Computed values

TiAuIn (F-43m) by DFT-LDA → V/N 19.8 Å3/atom
MoAu2 (C2/c) by DFT (PBEsol) → V/N 16.2 Å3/atom
SrMgZnAl (F-43m), external pressure of 1.5 GPa by DFT (r2SCAN) → V/N 22.7 Å3/atom
PNSe (P3₂) by DFT-LDA → V/N 18.0 Å3/atom
Ti4In3 (P6/mmm) by DFT (PBEsol) → V/N 18.5 Å3/atom
Rb₂NaLiZn₂Se₄ (C222) by DFT (PBEsol) → V/N 24.9 Å3/atom
CuAuV2O6 (R3) by BLYP → V/N 12.6 Å3/atom
Cd₅STe₂Se₂ (P1) by HISS → V/N 30.1 Å3/atom
LaPt₂Al₂B (P4/mmm) by DFT-LDA → V/N 16.9 Å3/atom
CuAlTe₂ (copper aluminum ditelluride) (I-42d), -1.5% (100) biaxial strain by hybrid DFT (HSE06) → V/N 27.3 Å3/atom
Lu₃As₂Bi (P-3m1) by hybrid DFT (HSE06) → V/N 25.2 Å3/atom
SiO₂ (silica) (I-42d), +3% [110] uniaxial strain by DFT (r2SCAN) → V/N 15.4 Å3/atom; vs experiment: unstrained SiO2 (P3221): volume = 12.58 Å³/atom (298 K, diffraction)
Mg₂Cd₂Se₃S (Pmm2) by PET-OMat-S (machine-learned potential) → V/N 21.7 Å3/atom
KPt₂Se₃ (R-3m) by DFT-LDA → V/N 24.1 Å3/atom
Rb₄Pd₂Se₃S (Cm) by DFT (r2SCAN) → V/N 28.8 Å3/atom
TaAu₃ (P4/mmm) by hybrid DFT (HSE06) → V/N 17.4 Å3/atom